{"formula": "Ta2WGe6 (tantalum tungsten germanide)", "sg": "C222", "case": "uniaxial strain ε = -1.5% along [100]", "xc": "DFT-PBE", "lattice constant a [Å]": 4.884, "unit-cell parameter b [Å]": 8.687, "lattice parameter c [Å]": 6.773, "ρ [g/cm^3]": 11.34, "average nearest-neighbour interatomic distance [Å]": 2.658, "minimum first-shell distance around W [Å]": 2.656}
{"formula": "GdLaO3", "sg": "P3m1", "xc": "SevenNet-0 (machine-learned potential)", "bulk modulus K [GPa]": 117}
{"formula": "orthorhombic S2Si", "experiment": "a = 5.564 Å (structure determination, on the paper's own axes), density 2020 kg/m³ (298 K)", "xc": "PBE+D3(BJ)", "lattice constant a [Å]": 5.393, "unit-cell parameter b [Å]": 9.555, "lattice parameter c [Å]": 5.520, "ρ [g/cm^3]": 2.153, "average nearest-neighbour interatomic distance [Å]": 2.139}
{"formula": "hcp Re", "xc": "PBE+rVV10L", "c-axis resistivity–mean free path product [10⁻¹⁶ Ω m²]": 4.567}
{"formula": "CaZnO2 (calcium zinc oxide)", "sg": "P-4m2", "case": "(001) in-plane biaxial strain of -0.75%", "xc": "rigid-ion Morse (force field)", "remark": "doubtful: it relaxed to a cell whose proportions differ from the given one's by over 8%; without LO-TO splitting", "top zone-centre optical mode [1/cm]": 605}
{"formula": "O2Si", "sg": "I4_1/amd", "experiment": "O2Si (α-quartz, P3121): formation enthalpy -911 kJ/mol (298 K)", "xc": "BLYP+D4", "formation energy per atom [eV atom⁻¹]": -2.75}
{"formula": "WCu5 intermetallic", "sg": "P6_322", "case": "external pressure of 3 GPa", "xc": "DFT-PBE", "average DOS within approximately ±0.4 eV of the Fermi level [states/eV per atom]": 0.677}
{"formula": "SnPbHf2O6 (tin lead hafnium oxide)", "sg": "Amm2", "case": "(010) in-plane biaxial strain of +2%", "xc": "DFT (LDA)", "calculated bandgap energy [eV]": 2.28}